First-principles data

At the WC level, Ti$_{2}$SrPbO$_{6}$ [P4mm] (uniaxially strained by -3% along [110]) shows a strain energy per atom of 9.368 meV per atom and a longitudinal stress in uniaxial tension (+) or compression (−) of -8.231 GPa.
According to vdW-DF-C09, Zn2SSe [P-4m2] has a shear modulus (VRH average) of 19.34 GPa, a Young's modulus (Voigt–Reuss–Hill average) of 53.55 GPa and an energy per atom referenced to the P3m1 structure of -4.39 meV per atom.
According to DFT (LDA), L12 ZnPt$_{3}$ [Pm$\bar{3}$m] has a volume of 14.2 Å3/atom. In experiments on it, the volume is 14.75 Å³/atom (diffraction).
According to DFT-PBEsol, LiTaS$_{2}$ [P6$_{3}$/mmc] has a formation energy from the elements of -1.13 eV/atom.
According to DFT-PBEsol, cubic perovskite lanthanum aluminium oxide ((111) in-plane biaxial strain of +4.5%) (remark: without LO-TO splitting) has a highest Γ-point phonon frequency of 616 cm-1.
According to DFT-PBE, rutile germanium(IV) oxide [P4$_{2}$/mnm] (under an applied pressure of 10 GPa) has a volume of 9.3 Å3/atom. In the lab, GeO2 (P42/mnm) at ambient pressure shows a volume of 9.21 Å³/atom (diffraction).
According to PET-OMat-S (machine-learned potential), Ni$_{2}$Pt$_{4}$Ge$_{2}$Si [Amm2] has a formation energy from the elements of -0.45 eV/atom.
At the DFT (r2SCAN) level, MgSnO3 [R3c] (at 5 GPa) shows a lattice parameter along the a axis of 5.195 angstrom, a c-axis lattice parameter of 13.89 angstrom, a mass per unit volume of 5.860 g/cm3 and an average nearest-neighbor distance of 2.014 angstrom.
At the PW91 level, A-lanthanum sesquioxide shows a volume of 16.6 Å3/atom. In the lab, La2O3 (Ia-3) shows a volume of 18.62 Å³/atom (diffraction).
At the PET-OMat-S (machine-learned potential) level, B20 RuGe shows a volume of 14.6 Å3/atom.
According to MACE-MPA-0 (machine-learned potential), Pb$_{2}$ZrBa$_{3}$O$_{9}$ [P4/mmm] has a bulk modulus K of 113 GPa.
According to DFT-PBEsol, BaAl2HfO6 [R32] has an average electron effective mass of 0.52 m_0.
At the DFT-PBEsol level, MoNbO$_{5}$ [Amm2] ((001) plane strained biaxially by -2.25%, remaining dimensions unchanged) (remark: doubtful) shows a magnetic moment per atom of 0.03 μB/atom.
According to revPBE, NbTaAl$_{2}$Se$_{8}$ [C2/m] (lattice parameters set to V$_{2}$TaNbSe$_{8}$ values) has an average DOS within approximately ±0.4 eV of the Fermi level of 0.280 states/eV per atom.
At the bond-order (force field) level, zinc blende cadmium(II) telluride [F$\bar{4}$3m] ((001) in-plane biaxial strain of +1.2%) shows a volume of 34.4 Å3/atom. Measurements on unstrained CdTe (F-43m) find a volume of 34.01 Å³/atom (diffraction).
According to DFT-PBE, Ga$_{3}$AlIn$_{4}$P$_{6}$As$_{2}$ [Pm] ((001) in-plane biaxial strain of -2.4%) has a strain energy per atom of 12.73 meV per atom and an avg. in-plane stress (+ = tension) of -3.565 GPa.